Computed values

Compound & Space group & Case & Functional & Remark & Result & measured \\
\hline
BaAlO3 & Pm-3m & - & r2SCAN & - & mass density 5.901 g/cc; mean nearest-neighbour distance 2.117 Å; cell parameter a 3.909 Å; mean bond length between the Al site and its 6 nearest neighbours 1.955 Å & - \\
CdCoF5 & Immm & +3.6% shear strain between [010] and [001] & HSE06 & - & mean nearest-neighbour distance 1.933 Å; shortest Co nearest-neighbour distance 1.833 Å; longest Co–neighbour distance in the first coordination sphere 1.960 Å & - \\
Mg6Pd8SbAs & P2/m & +1% biaxial strain in the (001) plane, other dimensions held & r2SCAN & - & N(E) within ~0.4 eV of E$_{F}$ 0.323 states/eV per atom; strain energy 2.561 meV atom⁻¹; average in-plane stress (tensile positive) 2.529 GPa & - \\
Sn$_{2}$AgSb & R$\bar{3}$m, no. 166 & 50% unlike-species pairs, P2/m ordering & PBEsol & - & mean atomic volume 25 Å³/atom & - \\
VOBr2 & Immm & spins alternating (110) planes & LDA & - & largest on-site spin moment 0.872 μ_B & - \\
Te & P3$_{1}$21, no. 152 & -1.2% uniaxial deformation along [0001] & r2SCAN-L & - & mean atomic volume 37 Å³/atom & unstrained Te (P3121): volume = 33.94 Å³/atom (diffraction) \\
Ga$_{4}$Co$_{2}$Sc & R$\bar{3}$m, no. 166 & - & MACE-MPA-0 (machine-learned potential) & - & formation energy from the elements -0.4 eV per atom & - \\
Ga$_{2}$Mg$_{4}$N & I4$_{1}$/amd, no. 141 & - & optB88-vdW & - & N(E) within ~0.4 eV of E$_{F}$ 0.153 states/eV per atom & - \\
In$_{4}$Ag$_{3}$ & C2/m, no. 12 & - & PBEsol & - & mean atomic volume 23 Å³/atom & - \\
Mn$_{2}$HfPb$_{3}$O$_{9}$ & P$\bar{3}$m1, no. 164 & - & PBEsol+U & - & total magnetic moment per atom 0.0 Bohr magnetons per atom & - \\
GaHg$_{2}$CsTe$_{4}$ & I222, no. 23 & - & PBEsol & - & directional harmonic mean hole mass ⟨1/m$_{h}$*⟩⁻¹ 0.737 mₑ; isotropic shear modulus μ (Hill approximation) 7.25 GPa; E$_{VRH}$ 18.63 GPa; Poisson's ratio (Hill) 0.284; polycrystalline longitudinal elastic wave velocity v$_{l}$ 1.968 km/s & - \\
Al$_{5}$CoPt$_{4}$ & P4/mmm, no. 123 & - & r2SCAN+SOC & - & N(E) within ~0.2 eV of E$_{F}$ 0.310 states/eV per atom; largest on-site spin moment 1.084 μ_B; maximum magnitude of the site-projected orbital moment 0.022 μ_B & - \\
GeBiSe & C2/m, no. 12 & - & rev-vdW-DF2 & - & formation energy from the elements 0.0 eV per atom & - \\
NiK$_{2}$H$_{4}$ & I4/mmm, no. 139 & keeping the Rb$_{2}$NiH$_{4}$ lattice & PBEsol & - & B$_{0}$ 9 GPa & - \\
Fe$_{2}$RuTi & P4/mmm, no. 123 & - & PBEsol & not the ground state & total magnetic moment per atom 1.0 Bohr magnetons per atom & - \\
Ni$_{2}$IrTa & P4/mmm, no. 123 & - & PBEsol & - & mean atomic volume 13 Å³/atom & - \\
Cu$_{2}$Co$_{5}$Ru & P$\bar{6}$m2, no. 187 & under +3.38% shear between [11$\bar{2}$0] and [0001] & PBEsol & - & mean nearest-neighbour distance 2.435 Å; shortest Co nearest-neighbour distance 2.390 Å; longest Co–neighbour distance in the first coordination sphere 2.582 Å & - \\
Sb$_{2}$S$_{7}$ & P$\bar{1}$, no. 2 & (001) in-plane biaxial strain of -3%, no out-of-plane cell relaxation & HSE06+D3(BJ) & - & theoretical E$_{g}$ (direct) 1.911 eV & - \\
L12 Ir$_{3}$Ti & - & at 2 gigapascals & r2SCAN & - & N(E) within ~0.2 eV of E$_{F}$ 0.650 states/eV per atom; average Fermi velocity 4.924 10⁵ m/s & - \\
In2GaAlSe4 & I-4 & on the lattice of In2GaAlS4 & LDA & - & theoretical E$_{gap}$ 1.1 eV & - \\
NiRuPt$_{2}$Si$_{4}$ & Pm, no. 6 & - & MACE-MPA-0 (machine-learned potential) & - & B$_{0}$ 189 GPa & - \\
AlB4N5 & I-4m2 & -1% biaxial strain in the (100) plane & LAK & - & m$_{e}$* 0.51 mₑ & - \\
Mo$_{3}$Ta$_{4}$ & I4/mmm, no. 139 & -2% uniaxial deformation along [100] & PBEsol & - & spectral reflectance at 589 nm 56.57 %; real refractive index (589 nm) 3.434; extinction coefficient at 589 nm 3.459; real refractive index (193 nm) 1.039; extinction coefficient at 193 nm 3.211 & - \\
Fe$_{3}$Rh & Pmmn, no. 59 & - & PBEsol+SOC & doubtful & N(E) within ~0.2 eV of E$_{F}$ 1.384 states/eV per atom; largest on-site spin moment 0.001 μ_B & - \\
Si-II & - & - & r2SCAN & - & mass density 3.057 g/cc; mean nearest-neighbour distance 2.479 Å; cell parameter a 4.773 Å; lattice constant c 2.679 Å; shortest interatomic distance involving Si 2.479 Å & Si (diamond cubic, Fd-3m): density = 2.34 g/cm³ (293 K) \\
BaSrYVO6 & I-4 & - & HSE06 & doubtful & m$_{e}$* 1.01 mₑ & - \\
V5Ge3 & P63/mcm & - & r2SCAN & doubtful & cell parameter a 7.262 Å; lattice constant c 4.945 Å; mass density 6.950 g/cc; mean nearest-neighbour distance 2.479 Å; shortest Ge nearest-neighbour distance 2.481 Å; longest Ge–neighbour distance in the first coordination sphere 2.951 Å & a = 7.273, c = 4.958 Å (D8_8 type, hot-pressed specimen with 40 at-% Ge, X-ray diffraction) \\
C$_{8}$H$_{6}$S$_{2}$ & P2$_{1}$/c, no. 14 & - & rVV10 & - & mean atomic volume 11 Å³/atom & volume = 11.85 Å³/atom (173 K, diffraction) \\
CuPN$_{2}$ & I$\bar{4}$2d, no. 122 & (100) biaxial strain, ε = +1.6% & DD-PBE0 & - & theoretical E$_{gap}$ 3.2 eV & - \\
Zn$_{2}$Sn$_{2}$SeTe$_{3}$ & P3m1, no. 156 & - & LDA & doubtful: it includes the strain energy of another functional's geometry & formation energy from the elements -0.1 eV per atom & - \\
PdCoCu4 & Pmmm & - & PBEsol & - & mass density 9.834 g/cc; mean nearest-neighbour distance 2.495 Å; cell parameter a 2.578 Å; b-axis lattice constant 3.545 Å; lattice constant c 7.751 Å; mean bond length between the Cu site and its 12 nearest neighbours 2.555 Å & - \\
K$_{2}$S$_{5}$ & C2/m, no. 12 & - & LDA & - & B$_{0}$ 30 GPa & - \\